Computed values

| Formula | Symmetry | Case | Method | Result | experiment |
|---|---|---|---|---|---|
| tetragonal WGeTi | I4mm | - | GGA-PBEsol | ρ_0λ averaged over transport directions 18.09 10⁻¹⁶ Ω m²; product of resistivity and electron mean free path in the ab plane 20.47 10⁻¹⁶ Ω m²; c-axis resistivity–mean free path product 14.68 10⁻¹⁶ Ω m²; Poisson's ratio (Hill) 0.277; speed of sound (longitudinal, polycrystalline) 5.501 km/s; speed of sound (shear waves, polycrystal) 3.055 km/s | - |
| rhombohedral ZrNbC | R3m | - | GGA-PBEsol | ρ_0λ averaged over transport directions 10.98 10⁻¹⁶ Ω m²; product of resistivity and electron mean free path in the ab plane 12.38 10⁻¹⁶ Ω m²; c-axis resistivity–mean free path product 8.967 10⁻¹⁶ Ω m²; Poisson's ratio (Hill) 0.386; speed of sound (longitudinal, polycrystalline) 5.634 km/s; speed of sound (shear waves, polycrystal) 2.425 km/s | - |
| tetragonal ZrVC₂ | P4/mmm | - | r2SCAN meta-GGA | ρ_0λ averaged over transport directions 10.32 10⁻¹⁶ Ω m²; product of resistivity and electron mean free path in the ab plane 12.98 10⁻¹⁶ Ω m²; c-axis resistivity–mean free path product 7.325 10⁻¹⁶ Ω m²; Poisson's ratio (Hill) 0.209; speed of sound (longitudinal, polycrystalline) 8.906 km/s; speed of sound (shear waves, polycrystal) 5.403 km/s | - |
| trigonal NbMo₂ | P3̄m1 | - | GGA-PBEsol | ρ_0λ averaged over transport directions 6.785 10⁻¹⁶ Ω m²; product of resistivity and electron mean free path in the ab plane 6.931 10⁻¹⁶ Ω m²; c-axis resistivity–mean free path product 6.511 10⁻¹⁶ Ω m²; Poisson's ratio (Hill) 0.316; speed of sound (longitudinal, polycrystalline) 6.249 km/s; speed of sound (shear waves, polycrystal) 3.243 km/s | - |
| WIr2Al | P4/mmm | - | r2SCAN meta-GGA | ρ_0λ averaged over transport directions 13.78 10⁻¹⁶ Ω m²; product of resistivity and electron mean free path in the ab plane 13.46 10⁻¹⁶ Ω m²; c-axis resistivity–mean free path product 14.45 10⁻¹⁶ Ω m²; Poisson's ratio (Hill) 0.250; speed of sound (longitudinal, polycrystalline) 5.559 km/s; speed of sound (shear waves, polycrystal) 3.211 km/s | - |
| cubic AgLa | Pm3̄m | - | r2SCAN meta-GGA | ρ_0λ averaged over transport directions 12.24 10⁻¹⁶ Ω m² | - |
| tetragonal NbHfCN | P4/mmm | - | GGA-PBEsol | ρ_0λ averaged over transport directions 7.455 10⁻¹⁶ Ω m²; product of resistivity and electron mean free path in the ab plane 7.608 10⁻¹⁶ Ω m²; c-axis resistivity–mean free path product 7.167 10⁻¹⁶ Ω m²; Poisson's ratio (Hill) 0.236; speed of sound (longitudinal, polycrystalline) 7.095 km/s; speed of sound (shear waves, polycrystal) 4.173 km/s | - |
| trigonal WAlN₂ | P3m1 | - | GGA-PBEsol | ρ_0λ averaged over transport directions 11.81 10⁻¹⁶ Ω m²; product of resistivity and electron mean free path in the ab plane 16.16 10⁻¹⁶ Ω m²; c-axis resistivity–mean free path product 7.677 10⁻¹⁶ Ω m²; Poisson's ratio (Hill) 0.321; speed of sound (longitudinal, polycrystalline) 6.588 km/s; speed of sound (shear waves, polycrystal) 3.385 km/s | - |
| HfWC | P3m1 | - | GGA-PBEsol | ρ_0λ averaged over transport directions 50.26 10⁻¹⁶ Ω m²; product of resistivity and electron mean free path in the ab plane 52.69 10⁻¹⁶ Ω m²; c-axis resistivity–mean free path product 46.01 10⁻¹⁶ Ω m²; Poisson's ratio (Hill) 0.299; speed of sound (longitudinal, polycrystalline) 5.167 km/s; speed of sound (shear waves, polycrystal) 2.765 km/s | - |
| 4H-Au | P6₃/mmc | - | GGA-PBEsol | ρ_0λ averaged over transport directions 8.541 10⁻¹⁶ Ω m²; product of resistivity and electron mean free path in the ab plane 8.305 10⁻¹⁶ Ω m²; c-axis resistivity–mean free path product 9.058 10⁻¹⁶ Ω m²; Poisson's ratio (Hill) 0.427; speed of sound (longitudinal, polycrystalline) 3.305 km/s; speed of sound (shear waves, polycrystal) 1.176 km/s | Au (Fm-3m): longitudinal speed of sound = 3.24 km/s (polycrystal, 295 K), transverse speed of sound = 1200 m/s (293 K, hard-drawn); Au (fcc, Fm-3m): Poisson's ratio = 0.42 (as drawn) |
| hexagonal TaNbC₂ | P6̄m2 | - | GGA-PBEsol | ρ_0λ averaged over transport directions 7.106 10⁻¹⁶ Ω m²; product of resistivity and electron mean free path in the ab plane 6.223 10⁻¹⁶ Ω m²; c-axis resistivity–mean free path product 9.923 10⁻¹⁶ Ω m²; Poisson's ratio (Hill) 0.316; speed of sound (longitudinal, polycrystalline) 6.527 km/s; speed of sound (shear waves, polycrystal) 3.385 km/s | - |
| RhCuAl2 | P4/mmm | - | GGA-PBEsol | ρ_0λ averaged over transport directions 11.39 10⁻¹⁶ Ω m²; product of resistivity and electron mean free path in the ab plane 15.21 10⁻¹⁶ Ω m²; c-axis resistivity–mean free path product 7.575 10⁻¹⁶ Ω m²; Poisson's ratio (Hill) 0.310; speed of sound (longitudinal, polycrystalline) 6.131 km/s; speed of sound (shear waves, polycrystal) 3.220 km/s | - |
| hexagonal Mo₂CSi | P6̄m2 | - | r2SCAN meta-GGA | ρ_0λ averaged over transport directions 15.20 10⁻¹⁶ Ω m²; product of resistivity and electron mean free path in the ab plane 19.35 10⁻¹⁶ Ω m²; c-axis resistivity–mean free path product 10.64 10⁻¹⁶ Ω m²; Poisson's ratio (Hill) 0.255; speed of sound (longitudinal, polycrystalline) 7.883 km/s; speed of sound (shear waves, polycrystal) 4.524 km/s | - |
| trigonal TiWN | P3m1 | - | GGA-PBEsol | ρ_0λ averaged over transport directions 10.11 10⁻¹⁶ Ω m²; product of resistivity and electron mean free path in the ab plane 10.44 10⁻¹⁶ Ω m²; c-axis resistivity–mean free path product 9.518 10⁻¹⁶ Ω m²; Poisson's ratio (Hill) 0.278; speed of sound (longitudinal, polycrystalline) 6.373 km/s; speed of sound (shear waves, polycrystal) 3.534 km/s | - |
| trigonal NbTiCN | P3m1 | - | GGA-PBEsol | ρ_0λ averaged over transport directions 10.22 10⁻¹⁶ Ω m²; product of resistivity and electron mean free path in the ab plane 9.332 10⁻¹⁶ Ω m²; c-axis resistivity–mean free path product 12.61 10⁻¹⁶ Ω m²; Poisson's ratio (Hill) 0.314; speed of sound (longitudinal, polycrystalline) 8.119 km/s; speed of sound (shear waves, polycrystal) 4.226 km/s | NbTiCN (alloy, Fm-3m): Poisson's ratio = 0.22 (sound velocity) |
| TiTaMo2 | P4mm | - | GGA-PBEsol | ρ_0λ averaged over transport directions 6.095 10⁻¹⁶ Ω m²; product of resistivity and electron mean free path in the ab plane 5.691 10⁻¹⁶ Ω m²; c-axis resistivity–mean free path product 7.101 10⁻¹⁶ Ω m²; Poisson's ratio (Hill) 0.328; speed of sound (longitudinal, polycrystalline) 5.325 km/s; speed of sound (shear waves, polycrystal) 2.694 km/s | - |
| rhombohedral Sb | R-3m | -1% uniaxial strain along [1-100] | GGA-PBEsol | ρ_0λ averaged over transport directions 78.38 10⁻¹⁶ Ω m²; strain-induced change in total energy 0.598 meV/atom; tension-positive uniaxial stress -0.620 GPa | - |
| tetragonal NbRu₂Ir | P4/mmm | - | GGA-PBEsol | ρ_0λ averaged over transport directions 5.623 10⁻¹⁶ Ω m²; product of resistivity and electron mean free path in the ab plane 5.738 10⁻¹⁶ Ω m²; c-axis resistivity–mean free path product 5.406 10⁻¹⁶ Ω m²; Poisson's ratio (Hill) 0.274; speed of sound (longitudinal, polycrystalline) 6.173 km/s; speed of sound (shear waves, polycrystal) 3.444 km/s | - |
| hexagonal Lu | P6₃/mmc | - | GGA-PBEsol | ρ_0λ averaged over transport directions 9.466 10⁻¹⁶ Ω m²; product of resistivity and electron mean free path in the ab plane 13.56 10⁻¹⁶ Ω m²; c-axis resistivity–mean free path product 5.902 10⁻¹⁶ Ω m²; Poisson's ratio (Hill) 0.212; speed of sound (longitudinal, polycrystalline) 3.040 km/s; speed of sound (shear waves, polycrystal) 1.838 km/s | Poisson's ratio = 0.261 (hcp), longitudinal speed of sound = 2.765 km/s (293 K), transverse speed of sound = 1.574 km/s (293 K) |
| trigonal HfWSi | P3m1 | - | GGA-PBEsol | ρ_0λ averaged over transport directions 18.51 10⁻¹⁶ Ω m²; product of resistivity and electron mean free path in the ab plane 15.11 10⁻¹⁶ Ω m²; c-axis resistivity–mean free path product 33.69 10⁻¹⁶ Ω m²; Poisson's ratio (Hill) 0.395; speed of sound (longitudinal, polycrystalline) 4.159 km/s; speed of sound (shear waves, polycrystal) 1.731 km/s | - |
| NiRu | R-3m | on the lattice of NiCu | GGA-PBEsol | ρ_0λ averaged over transport directions 4.341 10⁻¹⁶ Ω m²; product of resistivity and electron mean free path in the ab plane 4.206 10⁻¹⁶ Ω m²; c-axis resistivity–mean free path product 4.639 10⁻¹⁶ Ω m² | - |
| trigonal AgCuSn₂ | P3̄m1 | - | r2SCAN meta-GGA | ρ_0λ averaged over transport directions 10.17 10⁻¹⁶ Ω m²; product of resistivity and electron mean free path in the ab plane 9.063 10⁻¹⁶ Ω m²; c-axis resistivity–mean free path product 13.46 10⁻¹⁶ Ω m²; Poisson's ratio (Hill) 0.325; speed of sound (longitudinal, polycrystalline) 3.739 km/s; speed of sound (shear waves, polycrystal) 1.904 km/s | - |
| hexagonal AlCu | P6₃/mmc | - | GGA-PBEsol | ρ_0λ averaged over transport directions 12.00 10⁻¹⁶ Ω m²; product of resistivity and electron mean free path in the ab plane 12.09 10⁻¹⁶ Ω m²; c-axis resistivity–mean free path product 11.82 10⁻¹⁶ Ω m²; Poisson's ratio (Hill) 0.309; speed of sound (longitudinal, polycrystalline) 5.863 km/s; speed of sound (shear waves, polycrystal) 3.085 km/s | - |
| tetragonal TiRuAgGa | I4̄m2 | with the lattice vectors of TiRuAgAl | GGA-PBEsol | ρ_0λ averaged over transport directions 11.38 10⁻¹⁶ Ω m²; product of resistivity and electron mean free path in the ab plane 9.798 10⁻¹⁶ Ω m²; c-axis resistivity–mean free path product 16.81 10⁻¹⁶ Ω m²; Poisson's ratio (Hill) 0.429 | - |